We ran HSE06 hybrid DFT on Tl2ZnBr3Cl (P21/m) and found that its calculated band gap is 4.2 eV.
We ran HSE06 hybrid DFT on triclinic Na2SO4·8H2O (#2) and found that its calculated band gap is 7.2 eV.
When CrP (P-6m2) is calculated with r2SCAN meta-GGA, the calculated band gap is 0.0 eV.
We ran HSE06 hybrid DFT on triclinic C26H32N8O6S2 (#2) and found that its calculated band gap is 3.6 eV.
When trigonal TbGaTeO6 (#149) is calculated with HSE06 hybrid DFT (remark: 4f levels left out), the calculated band gap is 5.2 eV.
When triclinic Tl2TeS8 (#2) is calculated with HSE06 hybrid DFT, the calculated band gap is 1.9 eV.
When V6SnGe (Pm-3) is calculated with r2SCAN meta-GGA, the calculated band gap is 0.0 eV.
When triclinic CuS3I (#1) is calculated with HSE06 hybrid DFT, the calculated band gap is 2.3 eV.
As measured, AgAlO2 (Pna21) has a band gap of 2.95 eV (powder). We ran HSE06 hybrid DFT on 2H delafossite AgAlO2 and found that its calculated band gap is 2.8 eV.
When Cd2Pd3O8 (R-3m) is calculated with r2SCAN meta-GGA, the calculated band gap is 1.3 eV.
We ran HSE06 hybrid DFT on Pb2YSbO6 (Fm-3m) and found that its calculated band gap is 3.6 eV.
Experiment gives MgO (Fm-3m) a band gap of 7.7 eV (direct, optical). We ran HSE06 hybrid DFT on CsCl-type MgO and found that its calculated band gap is 4.2 eV.
We ran r²SCAN+rVV10 on triclinic C20H10Cl2N2O2 (#2) and found that its calculated band gap is 1.4 eV.
When monoclinic TiNb3Mn8 (#8) is calculated with r2SCAN meta-GGA, the calculated band gap is 0.0 eV.
We ran HSE06 hybrid DFT on triclinic Cs2Cu3CoF10 (#2) and found that its calculated band gap is 3.2 eV.
We ran HSE06 hybrid DFT on monoclinic BiCu2RuO6 (#15) and found that its calculated band gap is 1.7 eV.